Computed values

B2 ZrRu (space group Pm3̄m, no. 221) by DFT-PBEsol => volume per atom 17 A^3/atom [measured: volume 17.21 Å³/atom (diffraction)]
BaPb₂As₂ (space group P3̄m1, no. 164) by PET-OMAD-S (machine-learned potential) => bulk elastic modulus 34 GPa
NbZrTi2N4 (space group P4/mmm) by PET-OMat-S (machine-learned potential) => C44 108.1 GPa, Poisson's ratio (Voigt–Reuss–Hill average) 0.273, longitudinal acoustic velocity (polycrystalline average) 8.315 km s⁻¹, shear sound speed (polycrystalline) 4.645 km s⁻¹, Debye characteristic temperature from elastic data 698.0 K
RhAl₃ (space group Pm3̄m, no. 221) by DFT-PBEsol (remark: without LO-TO splitting) => highest optical phonon frequency at Γ 370 cm^-1
MgO by DFT-PBEsol => hole effective mass mh* harmonically averaged over directions 0.842 m_e, Voigt–Reuss–Hill shear modulus 124.9 GPa, Young's modulus E in the Hill approximation 296.4 GPa, C11 291.9 GPa, C12 90.32 GPa [measured: shear modulus 130.8 GPa, Young's modulus 305 GPa (polycrystal, fully dense), C11 289 GPa (single crystal, 293 K), C12 92 GPa (single crystal)]
CaTl3 (space group Pm-3m) by DFT (LDA) => near-Fermi-level density of states (DOS, window half-width ≈ 0.2 eV) 0.522 states/eV per atom, average band velocity magnitude at EF 9.184 10⁵ m/s
LiMgPtSn (space group F-43m) by DFT (LDA) => volume per atom 16 A^3/atom [measured: volume 16.36 Å³/atom (diffraction)]
B₂NAs (space group P4̄m2, no. 115), +2% biaxial strain parallel to (001), zero out-of-plane strain by DFT-PBEsol => calculated energy gap 0.0 eV
TaNbC (space group P3m1, no. 156) by DFT-PBEsol => lowest zone-centre optic mode frequency (negative when imaginary) 148.9 cm^-1, phonon-limited basal-plane resistivity at room temperature 22.58 μΩ-cm, 300 K lattice-scattering resistivity along c 18.71 μΩ-cm, dimensionless electron–phonon coupling λel-ph 0.176, electron mean free path at room temperature 14.81 nm
TiSiC₂ (space group R3m, no. 160) by PET-OMat-S (machine-learned potential) => volume per atom 12 A^3/atom
beta-cristobalite SiO2 (space group I-42d), -1.5% biaxial strain in the (001) plane by DFT-PBEsol => shear sound speed (polycrystalline) 3.605 km s⁻¹, Debye characteristic temperature from elastic data 477.0 K [measured: unstrained SiO2 (amorphous): transverse speed of sound 3.76 km/s; unstrained SiO2 (α, P3121): Debye temperature 572 K (calorimetric, from low-temperature specific heat)]
Ni₂Ga₃ (space group P3̄m1, no. 164), (0001) in-plane biaxial strain of +2% by DFT-PBE => near-Fermi-level density of states (DOS, window half-width ≈ 0.2 eV) 0.299 states/eV per atom
RuCu (space group P6̄m2, no. 187) by DFT-PBEsol => bulk elastic modulus 243 GPa
Cu (space group Fm-3m) by DFT-r2SCAN => dimensionless electron–phonon coupling λel-ph 0.125, electron mean free path at room temperature 40.01 nm [measured: electron–phonon coupling constant 0.08 (femtosecond pump-probe reflectivity)]
ZnGeN₂ (space group R3̄m, no. 166) by DFT-PBEsol (remark: doubtful) => static dielectric constant κ 57
CaMg2Bi2 (space group P-3m1), at 1 GPa by PET-OMAD-S (machine-learned potential) => C44 28.96 GPa, Poisson's ratio (Voigt–Reuss–Hill average) 0.238, longitudinal acoustic velocity (polycrystalline average) 3.574 km s⁻¹, shear sound speed (polycrystalline) 2.096 km s⁻¹, Debye characteristic temperature from elastic data 226.0 K